Calculated properties

We ran r²SCAN+rVV10 on half-Heusler RhSbTh and found that its computed Eg^dir is 1.29 eV.

We ran HSE on Mg3(BO3)2 (trimagnesium diborate) (space group Pnnm) and found that its computed Eg^dir is 7.62 eV.

We ran HSE on ScSrTe4Y (space group P2/m) and found that its computed Eg^dir is 1.02 eV.

We ran HSE on BiCa2F (space group Cmcm) and found that its computed Eg^dir is 1.06 eV and its computed fundamental gap including spin–orbit effects is 0.75 eV.

When YPtSb (yttrium platinum antimonide) (space group F-43m) is calculated with revTPSS, the computed Eg^dir is 0.22 eV. As measured, YPtSb (F-43m) has a band gap of 0.16 eV (high-temperature resistivity).

We ran HSE on Ca3PSb (space group Pm-3m) and found that its computed Eg^dir is 1.23 eV and its computed fundamental gap including spin–orbit effects is 1.07 eV.

When POBr2F (phosphoryl dibromide fluoride) (space group Pnma) is calculated with HSE06+D3, the computed Eg^dir is 5.48 eV, the crystal density is 2.94 g/cm3 and the formation energy with respect to competing phases is 27 meV/atom.

We ran HSE on ClF4Na (space group I4/mcm) and found that its computed Eg^dir is 5.28 eV.